DFT results

| Compound | Space group | Case | Method | Calculated direct band gap [eV] | lab value |
|---|---|---|---|---|---|
| SnGe3Se4 | Pm | +1% uniaxial strain along [100] | HSE06@PBE | 1.392 | - |
| BiSb3Se3Te3 | R3m | +2.4% biaxial strain in the (001) plane, other dimensions held | HSE06 | 0.332 | - |
| KAgGeS3 | P21 | - | HSE06@PBE | 3.060 | - |
| SrSeS | Cc | - | PBE0@PBE | 2.518 | - |
| CdMgSSe | R3m | - | HSE06 | 2.863 | - |
| InAlPAs | Pmm2 | +2.4% biaxial strain parallel to (001), zero out-of-plane strain | PBE | 0.627 | - |
| SnGe5N8 | R-3m | - | HSE06@PBE | 2.166 | - |
| Pb2SiSe4 | P21/c | under biaxial strain of +0.75% in the (001) plane | LDA | 1.449 | - |
| CdBr2 | - | two-dimensional structure | PBEsol | 3.323 | - |
| ZrSiC2 | P63mc | [0001] axis strained uniaxially by -2.25% | r2SCAN | 1.235 | - |
| Ca2SSe | P-6m2 | - | PBEsol | 2.721 | - |
| HfZr3O8 | Amm2 | +3% biaxial strain parallel to (001), zero out-of-plane strain | LDA | 3.575 | - |
| Na6SnWO8 | P2 | under biaxial strain of +2.4% in the (001) plane | PBE0@PBE | 5.021 | - |
| SnCdO2 | P4/nmm | using the SnZnO2 cell parameters | r2SCAN+D3(BJ) | 0.854 | - |
| Si | C2/m | under biaxial strain of +1.6% in the (001) plane | PBE | 0.332 | unstrained Si (phase not stated): smallest direct gap = 3.4 eV (4.2 K, at the Γ point) |
| TiC2O6 | C222 | - | PBE | 2.767 | - |
| InAl2As3 | C222 | [010] axis strained uniaxially by +0.8% | HSE06@PBE | 1.785 | - |
| Ba2H3NO6 | P-62m | - | GW (G0W0 from PBE) | 6.062 | - |
| SnSi7C8 | P3m1 | [0001] axis strained uniaxially by -1% | PBEsol | 2.571 | - |
| fluorite MgF2 | - | [110] axis strained uniaxially by -3% | PBEsol | 6.826 | unstrained MgF2 (P42/mnm): band gap = 12.4 eV (reflectance) |
| CdHgSSe | R3m | -1.5% biaxial strain in the (0001) plane | HSE06 | 0.793 | - |
| CdZnSe2 | P3m1 | - | PBE0@PBE | 2.343 | CdZnSe2 (alloy, F-43m): band gap = 2.1 eV (experimental value quoted from Adachi's 2009 compilation) |
| HfWO5 | Pmn21 | under biaxial strain of +1% in the (010) plane | LDA | 0.723 | - |
| fluorite TiO2 | Fm-3m | - | AM05+SOC | 1.737 | TiO2 (anatase, I41/amd): smallest direct gap = 3.5 eV |